{"formula": "Ca2WO5", "sg": "#12", "case": "constrained to the Sr2WO5 lattice", "xc": "PBEsol", "maximum zone-centre phonon frequency ω_max of the modelled cell [cm-1]": 906.9}
{"formula": "KAlS2", "sg": "R-3m", "xc": "WC", "lowest ω_opt(Γ) (< 0 if imaginary) [cm-1]": 116.6}
{"formula": "Ba2SrRuO6", "sg": "#87", "case": "under biaxial strain of -0.5% in the (001) plane", "xc": "r2SCAN", "remark": "not the ground state", "mean density of states in a window of roughly ±0.2 eV centred on EF [states/eV per atom]": 0.447, "spin polarization around the Fermi energy [%]": 99.99, "highest spin magnetic moment among all atomic sites [μ_B]": 1.195, "E_strain [meV atom⁻¹]": 0.317, "average in-plane stress (tensile positive) [GPa]": -0.952}
{"formula": "BiInO3", "sg": "Pna21", "case": "+2.4% biaxial strain in the (001) plane", "xc": "PBEsol", "lowest ω_opt(Γ) (< 0 if imaginary) [cm-1]": 61.76, "average high-frequency dielectric constant": 6.339, "orientationally averaged refractive index in the long-wavelength limit": 2.518}
{"formula": "Sr2CuO3 (distrontium cuprate)", "sg": "#71", "xc": "PBEsol", "average volume per atom [Å³/atom]": 14.2, "experiment": "volume 14.54 Å³/atom (diffraction)"}
{"formula": "Cu2HgSnSe2Te2", "sg": "#42", "case": "-0.5% axial strain in the [010] direction", "xc": "optB88-vdW", "average volume per atom [Å³/atom]": 29.1}
{"formula": "Ti2Ge", "sg": "#129", "xc": "PET-MAD-S 1.6 (machine-learned potential)", "remark": "without LO-TO splitting", "highest Γ-point phonon frequency [cm-1]": 355}
{"formula": "MgYNO", "sg": "#26", "xc": "PBEsol", "εs": 15.4}
{"formula": "Ca2InSbO6", "sg": "#12", "xc": "r2SCAN", "CBM effective mass [m0]": 0.38}
{"formula": "Co2SiGe2", "sg": "#164", "xc": "HISS", "lowest ω_opt(Γ) (< 0 if imaginary) [cm-1]": 153.5}
{"formula": "Ti3Mo2Al", "sg": "#123", "xc": "r2SCAN+SOC", "mean density of states in a window of roughly ±0.4 eV centred on EF [states/eV per atom]": 0.963}
{"formula": "CaPdRhP2", "sg": "I-4m2", "xc": "r2SCAN", "average volume per atom [Å³/atom]": 16.0}
{"formula": "Be5Hf", "sg": "P6/mmm", "xc": "rMS-RPBEl", "enthalpy of formation [eV/atom]": -0.22}
{"formula": "Hf6N2O", "sg": "#162", "xc": "r2SCAN+rVV10", "mean density of states in a window of roughly ±0.2 eV centred on EF [states/eV per atom]": 0.629}
{"formula": "Pd4Au", "sg": "#71", "xc": "r2SCAN", "remark": "without LO-TO splitting", "highest Γ-point phonon frequency [cm-1]": 196}
{"formula": "YInS2", "sg": "#166", "xc": "LDA", "calculated smallest direct gap [eV]": 1.925}
{"formula": "CaY2O4", "sg": "#63", "xc": "PBEsol", "calculated energy band gap [eV]": 3.10}
{"formula": "InAl2As2Sb", "sg": "#8", "xc": "vdW-DF2", "enthalpy of formation [eV/atom]": -0.37}
{"formula": "CaSnP2O8", "sg": "#12", "xc": "PBEsol", "Hill shear modulus [GPa]": 49.28, "Hill Young's modulus EH [GPa]": 120.6, "Poisson's ratio from the Hill-averaged bulk and shear moduli": 0.223, "longitudinal sound speed in the polycrystalline material [km s⁻¹]": 6.021, "transverse acoustic velocity vT in polycrystalline form [km s⁻¹]": 3.594}
{"formula": "AlInGaBSb4", "sg": "Pm", "xc": "r2SCAN", "average volume per atom [Å³/atom]": 27.5}
{"formula": "HgCdC4N4S4", "sg": "#82", "xc": "PBEsol", "calculated energy band gap [eV]": 2.64, "experiment": "band gap 3.27 eV"}
{"formula": "GaAl3AsP2Sb", "sg": "#8", "xc": "PET-OMat-S (machine-learned potential)", "average volume per atom [Å³/atom]": 23.7}
{"formula": "In2AlGaN3As", "sg": "Pm", "xc": "r2SCAN+SOC", "enthalpy of formation [eV/atom]": -0.30}
{"formula": "Rb2SeCl4IBr", "sg": "#107", "case": "under biaxial strain of -1.2% in the (110) plane", "xc": "PET-OMat-S (machine-learned potential)", "average volume per atom [Å³/atom]": 33.7}